## BaCuB2O5 (space group C2)
DFT-PBEsol results
theoretical band-gap energy: 0.75 eV

## calcium magnesium metasilicate diopside
vdW-DF3-opt2 results
a-axis length: 9.782 Å
b lattice parameter: 8.894 Å
length of lattice vector c: 5.266 Å
lattice parameter β: 105.63 °
measured: a = 9.752, b = 8.926, c = 5.248 Å (powder XRD, on the paper's own axes)

## spessartine garnet Mn3Al2Si3O12
DFT (r2SCAN) results
bulk elastic modulus: 179 GPa
measured: bulk modulus 171.8 GPa (garnet, 298 K, adiabatic, Hill average from single-crystal constants, resonance)

## tetragonal zircon bismuth vanadate
DFT (r2SCAN) results
C33: 288 GPa
C44: 38.0 GPa
C66: 9.6 GPa

## phenacite-type zinc germanate, on the r2SCAN structure
GLLB-SC results
theoretical minimum direct band gap: 4.47 eV
measured: band gap 4.68 eV

## eulytite-type bismuth germanate
B3LYP results
orientation-averaged shear modulus G: 41.0 GPa
polycrystalline Young's modulus E: 94.1 GPa
effective isotropic Poisson ratio: 0.147
C11: 99.8 GPa
C12: 16.8 GPa
C13: 16.8 GPa
measured: C11 115.8 GPa (single crystal, 298 K), C12 27 GPa (single crystal, 298 K)

## PtSe2 (space group P-3m1)
optB88-vdW results
average volume per atom: 21.4 Å³ per atom
measured: volume 20.18 Å³/atom (diffraction)

## rhombohedral scandium chloride (space group R-3, no. 148)
HSEsol results
average volume per atom: 27.8 Å³ per atom
measured: volume 26.11 Å³/atom (293 K, diffraction)